Calculated properties

crystal & symmetry & case & method & remark & net magnetic moment [μB per atom] & measured \\
\hline
Ag₆InV & P4/mmm & - & r2SCAN+rVV10 & not the ground state & 0.41 & - \\
FeTa & Pm-3m & spin-parallel state & DFT-PBEsol & - & 0.46 & - \\
Cl₄Cs₂Mn & I4/mmm & - & DFT-HSE06 & not the ground state & 0.71 & - \\
AlCoRh & P3m1 & - & DFT (LDA) & - & 0.54 & - \\
CuFe₂PdTe₈ & C2/m & - & GAM & - & 0.20 & - \\
Mn3Co5Pt2 & P3m1 & - & DFT-r2SCAN & doubtful & 2.02 & - \\
FeH₆LiNa₂ & Fm-3m & - & MN12-SX & - & 0.10 & - \\
D03 Fe₃Ge & - & uniaxial [111] strain of +1% & MS2 & - & 1.51 & unstrained Fe3Ge (Fm-3m): saturation moment per atom 1.323 μB (saturation magnetisation) \\